| Formula | Symmetry | System | experiment | Theory | Remark | Result |
|---|---|---|---|---|---|---|
| cubic cesium hydride | Pm-3m, No. 221 | (111) biaxial strain, ε = +2% | - | PET-OMAD-S (machine-learned potential) | - | strain energy 1.446 meV/atom; average in-plane stress (tensile positive) 0.437 GPa |
| trigonal Nb$_2$Ru | P-3m1, No. 164 | - | - | LDA (VWN) | - | density of states within about 0.2 eV of the Fermi energy 0.497 states/eV per atom |
| Fe2CoPd | I4/mmm | on the lattice of Fe2CoNi | - | PBEsol | - | average nearest-neighbour interatomic distance 2.466 angstrom; average Pd-site bond length (12 nearest neighbors) 2.479 angstrom |
| trigonal Pb$_2$NiF$_6$ | P-3m1, No. 164 | - | - | r2SCAN+SOC | - | net spin moment 0.22 μB/atom |
| cadmium silicon phosphide chalcopyrite | - | (001) biaxial strain, ε = +0.75% | - | HSE06 | - | ε$_⊥$ (normal to the (001) plane) -0.905 % |
| hexagonal molybdenum diselenide | P-6m2, No. 187 | - | MoSe2 (P63/mmc): smallest direct gap = 1.47 eV (single crystal, optical absorption) | GFN1-xTB (tight binding) | doubtful: it relaxed to a cell whose proportions differ from the given one's by over 8% | computed smallest direct gap 1.166 eV |
| hexagonal NbAuMg | P6$_3$/mmc, No. 194 | - | - | r²SCAN | - | density of states within about 0.2 eV of the Fermi energy 0.766 states/eV per atom; VRH shear modulus G 30.96 GPa; E$_{Hill}$ 85.96 GPa; elastic stiffness c11 176.1 GPa; elastic stiffness c12 115.1 GPa; elastic stiffness c13 81.10 GPa |
| cubic CsAsCl$_6$ | F-43m, No. 216 | in the unit cell of CsVCl$_6$ | - | MS-B86bl | doubtful | directional harmonic mean hole mass ⟨1/m$_h$*⟩⁻¹ 5.591 m_0 |
| rhombohedral CeOI$_2$ | R3m, No. 160 | - | - | SevenNet-l3i5+D3(BJ) (machine-learned potential) | - | VRH shear modulus G 12.25 GPa; E$_{Hill}$ 33.09 GPa; elastic stiffness c11 109.6 GPa; elastic stiffness c12 62.17 GPa; elastic stiffness c13 11.62 GPa; elastic stiffness c33 31.36 GPa |
| Sc3BiN | Pm-3m | on the lattice of Sc3InN | - | HSE06 | - | compression modulus 118 GPa |
| orthorhombic tantalum(IV) sulfide | Fmm2, No. 42 | in the unit cell of TaSe$_2$ | - | r2SCAN+D3(BJ) | - | density of states within about 0.2 eV of the Fermi energy 0.871 states/eV per atom; avg. Fermi velocity v$_F$ 2.248 10⁵ m/s |
| Ta2TiMoSi4 | Pmm2 | +0.5% uniaxial strain along [010] | - | r²SCAN | - | a-axis lattice constant 2.997 angstrom; unit-cell edge length b 7.952 angstrom; unit-cell edge length c 5.137 angstrom; crystallographic density D$_x$ 8.382 g/cc; average nearest-neighbour interatomic distance 2.594 angstrom; shortest Mo–X distance (X in the first shell) 2.560 angstrom |